## ordered Hg0.5Zn0.5Se (Cm), -1.5% uniaxial strain parallel to [11-20]
PET-MAD-S 1.6 (machine-learned potential) results
energy relative to the unstrained structure: 0.916 meV per atom
uniaxial tensile stress (negative in compression): -0.748 GPa

## C20H18N4 (P-1)
rVV10 results
V/N: 9.3 A^3/atom
expt.: volume = 9.88 Å³/atom (296 K, diffraction)